First-principles data

PBE predicts that a sheet of Ta3SeS5 has a density of states within about 0.2 eV of the Fermi level of 0.527 states/eV per atom. WC gives Ag3Au2InSn2 [Pm] (-0.8% uniaxial strain along [001]) a density of states within about 0.2 eV of the Fermi level of 0.318 states/eV per atom. PBEsol gives Pt3PdGeSi3 [Pm] ((100)-plane biaxial strain: -1.5%, cell clamped out of plane) a density of states within about 0.2 eV of the Fermi level of 0.231 states/eV per atom, an energy relative to the unstrained cell of 9.104 meV/atom and a mean in-plane stress, positive in tension of -6.637 GPa. r2SCAN predicts that In2Ga3Sb5 [R3m] has a density of states within about 0.2 eV of the Fermi level of 0.022 states/eV per atom. Measurements on FePd (P4/mmm) find an ordered moment of 3.01 μB (for Fe, extrapolated from room temperature to 0 K, by neutron diffraction). PBE gives L10 iron palladium a density of states within about 0.2 eV of the Fermi level of 0.693 states/eV per atom, a mean Fermi velocity of 4.563 10⁵ m/s, a spin polarisation near the Fermi level of -59.19 %, a largest spin moment on one atom of 2.962 μB, a Drude plasma energy (mean over directions) of 6.413 eV and a Drude plasma energy (in the basal plane) of 6.473 eV. WC+SOC gives PdNiGe2 [P2_1/m] (biaxial ε∥ = +1%, (001) plane) a density of states within about 0.2 eV of the Fermi level of 0.362 states/eV per atom. r2SCAN+rVV10 gives AlB3N2As2 [P3m1] a density of states within about 0.2 eV of the Fermi level of 0.175 states/eV per atom. r2SCAN gives NbMo3 [Cmmm] a density of states within about 0.2 eV of the Fermi level of 0.472 states/eV per atom and a mean Fermi velocity of 7.441 10⁵ m/s. PBEsol predicts that TaSnS2 [P6_3/mmc] (biaxial ε∥ = +1%, (0001) plane) has a density of states within about 0.2 eV of the Fermi level of 0.279 states/eV per atom, an energy relative to the unstrained cell of 2.303 meV/atom and a mean in-plane stress, positive in tension of 1.926 GPa. WC predicts that YVCoAg [Amm2] has a density of states within about 0.2 eV of the Fermi level of 0.687 states/eV per atom and a mean Fermi velocity of 1.959 10⁵ m/s. PBE predicts that HfNbC2 [P4/mmm] has a density of states within about 0.2 eV of the Fermi level of 0.303 states/eV per atom, a shear modulus (Hill average) of 201.9 GPa, a Young's modulus (Hill average) of 485.1 GPa, an elastic constant C11 of 524.3 GPa, an elastic constant C12 of 169.9 GPa and an elastic constant C13 of 108.4 GPa. revTPSS predicts that PdPtSbBi [P3m1] has a density of states within about 0.2 eV of the Fermi level of 0.554 states/eV per atom and a mean Fermi velocity of 7.060 10⁵ m/s. r2SCAN gives Gd2CuO4 (gadolinium copper oxide) [I4/mmm] (remark: doubtful) a density of states within about 0.2 eV of the Fermi level of 0.101 states/eV per atom and a spin polarisation near the Fermi level of -11.22 %. PBEsol gives PtSi [Pmmn] a density of states within about 0.2 eV of the Fermi level of 0.126 states/eV per atom. r2SCAN gives FeCoPd2 [I-4m2] a density of states within about 0.2 eV of the Fermi level of 0.777 states/eV per atom, a mean Fermi velocity of 3.130 10⁵ m/s, a spin polarisation near the Fermi level of -68.29 % and a largest spin moment on one atom of 3.262 μB. r2SCAN gives a two-dimensional (2D) nanosheet of VPBr a density of states within about 0.2 eV of the Fermi level of 0.570 states/eV per atom, a spin polarisation near the Fermi level of -45.82 % and a largest spin moment on one atom of 0.450 μB.